In the lab, ZnCr2S4 (Fd-3m) shows a saturation moment per atom of 0.8571 μB (single crystal, in a saturating field, 1.5 K, pulsed-field magnetisation). HSEsol gives spinel zinc thiochromite (Fd$\bar{3}$m, no. 227) a net magnetic moment μ of 0.86 μ_B/atom.

HSE06 predicts that NaCrO2 (C2/m) has a net magnetic moment μ of 0.00 μ_B/atom.